Simulation summary

Hf3ZrO8 in Amm2 (-1.6% uniaxial strain along [100]) was studied in HSE06@PBE, where its computed E_gap equals 6.35 eV.
Within HSE06@PBE, α-sodium aluminate is found to have a computed E_gap of 7.13 eV.
Within PBEsol, HfVMn in No. 74 is found to have a computed E_gap of 0.00 eV.
Within r2SCAN, ordered Mo₀.₅W₀.₅S₂ in No. 187 is found to have a computed E_gap of 1.02 eV. In experiments on Mo0.5W0.5S2 (alloy, P63/mmc), the band gap is 1.4 eV (photoluminescence at ambient conditions).
A sheet of MoS2 (on the lattice of MoSe2) was studied in PBEsol+SOC, where its computed E_gap equals 0.95 eV.
Within r2SCAN, Cu₃In₂ScO₆ in No. 164 (on the lattice of Cu3In2AlO6) is found to have a computed E_gap of 0.97 eV.
CdBiO₂Cl in No. 11 was studied in HSE06@PBE, where its computed E_gap equals 3.99 eV.
Within HSE06@PBE, pyrargyrite silver thioantimonite in No. 161 is found to have a computed E_gap of 1.23 eV. As measured, it has an optical gap of 1.93 eV (pyrargite, single crystal, 300 K, absorption edge).
CaSnTi₂O₆ in No. 123 was studied in PBE, where its computed E_gap equals 1.62 eV.
KCaCO3F in P-6m2 was studied in PBEsol, where its computed E_gap equals 4.38 eV.
EuCaMn₄P₄ in No. 10 (-1.6% biaxial strain in the (001) plane) was studied in PBE, where its computed E_gap equals 0.00 eV.
Within optB88-vdW, CoMn₃Te₄ in No. 12 is found to have a computed E_gap of 0.00 eV.
TaCoIr in No. 74 was studied in PBEsol, where its computed E_gap equals 0.00 eV.
Ga₂AlPAs₂ in No. 44 (+1% biaxial strain in the (001) plane, other dimensions held) was studied in RPBE, where its computed E_gap equals 0.84 eV.
Within PBE+D3, zinc-blende GaAs in F-43m is found to have a computed E_gap of 0.21 eV. In the lab, it shows a band gap of 1.42 eV (sphalerite, 298 K).
chalcopyrite InGaP2 in I-42d (-3% biaxial strain in the (001) plane) was studied in PBEsol, where its computed E_gap equals 1.20 eV. Experimentally, unstrained InGaP2 (alloy, F-43m) has a band gap of 1.9 eV (295 K).
trigonal selenium (at 1.5 GPa) was studied in PBE+D2, where its computed E_gap equals 0.27 eV. In the lab, Se (P3121) at ambient pressure shows a band gap of 1.8 eV (0 K).
ordered CdScIn₀.₅Ga₀.₅O₄ in No. 12 (-3% biaxial strain in the (010) plane) was studied in TASK, where its computed E_gap equals 3.20 eV.
Within r2SCAN, a 2D sheet of Mo₃SnSe₈ is found to have a computed E_gap of 0.00 eV.
trigonal GST-147 was studied in HSE03, where its computed E_gap equals 0.40 eV. In experiments on GeSb4Te7 (amorphous), the optical gap is 0.5 eV (film, optical transmission).
Within PBE0@PBE, HfPtSi in No. 216 (-1% biaxial strain in the (110) plane) is found to have a computed E_gap of 2.07 eV.
α-lead dioxide (+2% biaxial strain in the (100) plane, other dimensions held) was studied in PBE, where its computed E_gap equals 0.00 eV. When unstrained PbO2 (β, P42/mnm) is measured, the optical gap is 1.7 eV.
ordered Ge₀.₅Si₀.₅O₂ in No. 4 (+3% uniaxial strain along [100], other dimensions held) was studied in HSE06@PBE, where its computed E_gap equals 6.08 eV.
Within PBE, ordered Hg₀.₅Zn₀.₅S₀.₅Se₀.₅ in No. 160 is found to have a computed E_gap of 0.00 eV.